Q: What does r2SCAN meta-GGA give for CsGaUO2(PO4)2 in P-1?
A: The atomic volume is 17.4 A^3/atom.
Measurements on it find a volume of 17.00 Å³/atom (193 K, diffraction).

Task: estimate the r2SCAN+rVV10 result for LiTl₂CmCl₆ in P1̄, No. 2.
Answer: atomic volume 26.8 A^3/atom

Task: estimate the r2SCAN meta-GGA result for Al2 Cu2 Ir1 Pt1 Zr2 in P4̄m2, No. 115.
Answer: atomic volume 15.7 A^3/atom

Q: What does r2SCAN meta-GGA give for Ga1 Rh2 Sc2 in Immm, No. 71?
A: The atomic volume is 17.4 A^3/atom.